Computed values

Q: What does rev-vdW-DF2 give for a two-dimensional structure of TiWZr2Se8 in P2/m, #10 (1 layer thick)?
A: The work function is 5.27 eV.

Task: estimate the revPBE result for Al2CoMn in P4/mmm, #123.
Answer: net moment 0.39 μB/atom

Task: estimate the non-SCC DFTB (tight binding) result for alpha-cristobalite silica in P41212, #92.
Answer: volume 13.5 Å³/atom
When it is measured, the volume is 14.11 Å³/atom (10 K, diffraction).

Task: estimate the DFT (r2SCAN) result for TaNb3N4 in P-6m2.
Answer: density of states within about 0.4 eV of the Fermi level 0.090 states/eV per atom

Task: estimate the DFT (r2SCAN) result for NbTi2N3 in Pmmm, #47.
Answer: density of states within about 0.4 eV of the Fermi level 0.427 states/eV per atom

Q: What does DFT (PBE) give for In6P2As3Sb in Cm, #8?
A: The energy of formation is -0.20 eV/atom.

Q: What does DFT (PBE) give for a (111)-oriented film of PtFe3 (~9 Å thick, outermost Fe replaced by Mn)?
A: The work function is 4.58 eV.

Q: What does DFT (PBEsol) give for a (001) slab of Sn2Au in Pbca, #61 (t_film = 11.8 Å)?
A: The density of states within about 0.2 eV of the Fermi level is 0.435 states/eV per atom.

Task: estimate the DFT (PBEsol) result for a (11-20) slab of SnSeTe in P3m1, #156 (t_film = 6.2 Å).
Answer: mean distance to the nearest neighbour 2.690 Å, distance between the film's outermost nuclei 4.925 Å and shortest distance between two atoms 2.619 Å

Task: estimate the DFT (PBEsol) result for a (010) slab of CuCoV in Imm2, #44 (t_film = 3.5 Å).
Answer: surface energy 2.91 J/m2

Q: What does WC give for a (11-20) slab of AlTlPAs in P3m1, #156 (t_film = 12.3 Å)?
A: The electron affinity is 4.24 eV.

Q: What does DFT (PBEsol) give for a (010) slab of TlAgSe in Pnma, #62 (t_film = 9.2 Å)?
A: The calculated band gap is 1.11 eV.

Q: What does DFT (PBE) give for a (10-11) slab of titanium dioxide in P6222, #180 (t_film = 3.9 Å)?
A: The ionization energy is 7.43 eV.
In the lab, TiO2 (phase not stated) shows an ionisation energy of 7.3 eV.

Task: estimate the DFT-LDA result for N at the O position (NO) (site 2 of 2) in InCu2ScO4 in P-3m1, #164 (6.25% N doping) (remark: doubtful).
Answer: net spin moment of the cell 0.979 μB and largest spin moment on one atom 0.178 μB

Task: estimate the BLYP result for the (110) surface of FeCoPt2 in Pmmm (6.5 Å film).
Answer: work function 4.61 eV

Task: estimate the rev-vdW-DF2 result for Ge4SSeTe2 in Pm, #6.
Answer: hole mass (harmonic mean over directions) 0.391 m_e

Q: What does DFT (PBEsol) give for Ge5S2Te3 in Cm, #8?
A: The lattice constant a is 7.165 Å, the lattice constant b is 4.016 Å, the lattice constant c is 16.33 Å, the density is 5.773 g/cm³, the mean distance to the nearest neighbour is 2.635 Å and the β of the conventional cell is 97.43 °.

Task: estimate the DFT (PBEsol) result for SnHfZrPb3O9 in Cm, #8.
Answer: energy of formation -2.20 eV/atom

Task: estimate the DFT (r2SCAN) result for a (110) slab of V2CN in P4/mmm, #123 (t_film = 4.1 Å) (remark: doubtful: it includes the strain energy of another functional's geometry).
Answer: surface energy 1.40 J/m2

Q: What does DFT (PBE) give for the (11-20) surface of Al2PSb in P3m1 (4.1 Å film)?
A: The electron affinity is 3.89 eV.

Q: What does DFT (r2SCAN) give for a (010) slab of NiIrGeSi in Pmc21, #26 (t_film = 17.8 Å) (remark: doubtful)?
A: The density of states within about 0.2 eV of the Fermi level is 0.291 states/eV per atom.

Task: estimate the r2SCAN+D3(BJ) result for a two-dimensional structure of CdI2-type hafnium diselenide (1 layer thick).
Answer: mean distance to the nearest neighbour 2.666 Å, height between the outermost atoms 3.106 Å and lattice constant a 3.752 Å

Q: What does DFT (PBEsol) give for a (010) slab of MnP-type palladium monosilicide in Pnma, #62 (t_film = 3.4 Å)?
A: The surface energy is 1.54 J/m2.

Task: estimate the DFT (PBEsol) result for a neutral vacant Sn site (VSn) (next to 6 Se) in Sn3SSe2 in P-3m1, #164 (24-atom host supercell).
Answer: mean outward shift of the defect site's first shell of neighbours 0.019 Å and largest shift of a host atom 0.099 Å

Task: estimate the DFT-LDA result for a neutral vacant S site (VS) in Ga4Se3S in P3m1, #156 (32-atom cell, μi = μi(pure element)) (remark: doubtful: it includes the strain energy of another functional's geometry).
Answer: defect formation energy 3.48 eV

Q: What does DFT (PBE) give for a (010) slab of NbWO4 in Cmmm, #65 (t_film = 3.5 Å) (remark: doubtful: it includes the strain energy of another functional's geometry)?
A: The surface energy is 1.21 J/m2.

Q: What does DFT (PBEsol) give for a (100) slab of In2MoWAs2 in C2/m, #12 (t_film = 9.3 Å)?
A: The mean distance to the nearest neighbour is 2.661 Å, the distance between the film's outermost nuclei is 10.37 Å and the shortest distance between two atoms is 2.579 Å.

Q: What does DFT (PBE) give for alpha-tin monosulfide?
A: The energy of formation is -0.46 eV/atom.
Experiment gives it a formation enthalpy of -100 kJ/mol (298 K).

Q: What does PBE+D3(BJ) give for a two-dimensional structure of TiZrN2Cl2 in Pmm2, #25 (1 layer thick)?
A: The hole mass (harmonic mean over directions) is 0.322 m_e.

Task: estimate the DFT (PBE) result for a two-dimensional structure of SnHfS2Se2 in Pm, #6 (2-layer stack) (remark: doubtful).
Answer: work function 6.02 eV

Q: What does DFT (r2SCAN) give for a (11-20) slab of Al2AsSb in P3m1, #156 (t_film = 12.5 Å)?
A: The calculated smallest direct gap is 1.458 eV.

Q: What does DFT-LDA give for a (110) slab of zinc-blende gallium antimonide in F-43m, #216 (t_film = 8.8 Å) (remark: doubtful: it includes the strain energy of another functional's geometry)?
A: The surface energy is 0.63 J/m2.